Compound; Space group; System; Method; Remark; Magnetization M [Bohr magnetons per atom]; lab value
tetragonal Rh₂MnIn; P4/mmm; spins up-up-down; hybrid DFT (HSE06); -; 0.37; -
Pr2Hf2O5S2; I4/mmm; -; DFT-PBEsol; -; 0.36; -
MnAs; Pnma; -; HSEsol; -; 1.50; MnAs (phase not stated): saturation moment per atom 1.7 μB (low-temperature saturation value)
monoclinic Mg₂MnIBr₅; Cm; spins alternating (110) planes; r2SCAN+rVV10; -; 0.00; -
tetragonal ReCoIn; I4mm; -; DFT-PBEsol; -; 0.12; -
cubic MgSrCaFeO₆; F4̄3m; -; DFT-PBEsol; -; 0.40; -
orthorhombic Fe₃Pd₅; Cmmm; spins alternating (100) planes; DFT (LDA); -; 0.00; -
orthorhombic Sr₂CrO₃H; Immm; -; DFT-PBEsol; not the ground state; 0.43; -
trigonal Ni₂Co₄Al₃; P3̄m1; on the lattice of Ti2Co4Al3; vdW-DF-cx+SOC; -; 0.59; -
tetragonal MnFeS₂; P4̄m2; -1.5% biaxial strain in the (001) plane, other dimensions held; rev-vdW-DF2; "not the ground state; doubtful: a reported test of magnetic order or of stability may not show what is said of it"; 0.32; -
TiAuNiGa; F-43m; on the lattice of TiPdNiGa; AM05; -; 0.00; -
FeV2TeS5; Cm; on the lattice of FeNb2TeS5; DFT (r2SCAN); doubtful; 0.20; -
ErPtSb; F-43m; -; DFT-PBEsol; -; 0.92; -
ReNiSn; P-43m; at 20 GPa; DFT (LDA); -; 0.00; -
trigonal FeAg₃C₆N₆; P3̄1m; -; mBEEF; -; 0.06; -
monoclinic MnS₆F₂; C2/m; spins ferromagnetic; DFT (r2SCAN); -; 0.56; -
Ni7CuN2; P4/mmm; -; hybrid DFT (HSE06); -; 0.36; -
monoclinic V₃InGa₂O₉; P2₁; -; PBE+U; -; 0.40; -
cubic FeAl; Pm3̄m; -; DFT-PBEsol; -; 0.34; -
MnNi6Al; P4/mmm; on the lattice of MnNi6In; DFT-PBEsol; -; 0.66; unstrained MnNi6Al (alloy, Pm-3m): saturation moment per atom 0.4662 μB (vibrating sample magnetometer down to 4.2 K)
Fe3Co; Cmmm; -; SCAN; -; 2.39; Fe3Co (phase not stated): saturation moment per atom 2.5 μB (approximate peak value of Fe-Co alloys near this composition)
orthorhombic MnSnPAs; I2₁2₁2₁; -; DFT (r2SCAN); not the ground state; 0.98; -
orthorhombic Fe₃Ir₃Co₈; Cmmm; +3% uniaxial strain along [010]; DFT (r2SCAN); -; 1.86; -
trigonal MgMoF₆; P3̄1c; -; DFT-PBEsol; -; 0.25; -
Co3CuAl2; Cm; -; DFT (r2SCAN); doubtful: it relaxed to a cell whose proportions differ from the given one's by over 8%; 0.73; -
tetragonal YFe₂Ge₂; I4/mmm; +2.25% biaxial strain in the (001) plane; DFT-PBEsol; doubtful; 0.00; -
MoRu3Co2; P-6m2; -; mBEEF; -; 0.55; -
LiLa2FeO6; R-3; -2% biaxial strain in the (11-20) plane; HSEsol; not the ground state; 0.30; -
tetragonal Nd₂FeCoO₆; P4/mmm; at 5 GPa; revTPSS; doubtful: the cells may be in different spin or electronic states, so their differences needn't come from the stated change; 0.96; -
VSnTaS6; Cm; -; vdW-DF-cx; -; 0.19; -
cubic MgCr₅Se₈; F4̄3m; -; MVS; -; 1.14; -
MnF6; R-3; -; DFT-PBEsol; -; 0.14; -